compound	space group	system	theory	remark	magnetic moment per atom [μ_B/atom]	measured
Fe$_4$P$_5$O$_{13}$	P$\bar{1}$	-	mBEEF	not the ground state	0.86	-
MnNiAl2	P4/mmm	-	GAM	-	0.80	Ni0.5Mn0.5Al (alloy, Pm-3m): saturation moment per atom = 0.385 μB (4 K, vibrating sample magnetometry)
Ta-Mn-Pd compound Ta$_2$MnPd$_9$	I4/mmm	-	r2SCAN meta-GGA	not the ground state	0.42	-
Cu$_2$CrSiSe$_4$	I$\bar{4}$2m	-	DFT-LDA	-	0.50	-
magnesium scandium molybdenum oxide (Mg$_2$ScMoO$_6$)	C2/m	-	r2SCAN meta-GGA	-	0.10	-
Mn-Co-Pd compound MnCoPd$_2$	C2/m	-	DFT (PBEsol)	-	1.52	-
Sc-Fe-Cu compound Sc$_5$Fe$_4$Cu	P4/mmm	-	HSEsol	-	0.42	-
MnIn2SnO6	R3	+3% biaxial strain in the (10-10) plane	HSE06 hybrid DFT	-	0.50	-
copper cobalt germanide (CuCo$_5$Ge$_3$)	P6$_3$/mcm	-	r2SCAN-L	-	0.34	-
V-Pd compound VPd$_3$	Pm$\bar{3}$m	(001)-plane biaxial strain: +1%, cell clamped out of plane	PBEsol+SOC	-	0.32	-
Fe-Co-Pt-Au compound FeCoPtAu$_5$	Pmm2	-	HSE06 hybrid DFT	-	0.75	-
manganese germanide (Mn$_3$Ge)	Pm$\bar{3}$n	-	DFT (PBEsol)	doubtful	0.50	Mn3Ge (D0_22, I4/mmm): saturation moment per atom = 0.23 μB (298 K, composition Mn3.4Ge)
V2Cr2Al5	Immm	-1% biaxial strain in the (001) plane	r2SCAN meta-GGA	-	0.20	-
iron antimonate	I4$_1$md	(001)-plane biaxial strain: +2.4%, cell clamped out of plane	HSE06 hybrid DFT	-	0.00	-
Fe-Co-Cu compound Fe$_3$Co$_3$Cu$_4$	P3m1	-	vdW-DF2	-	1.11	-
VGeO$_4$	I4$_1$md	-	DFT (PBEsol)	-	0.17	-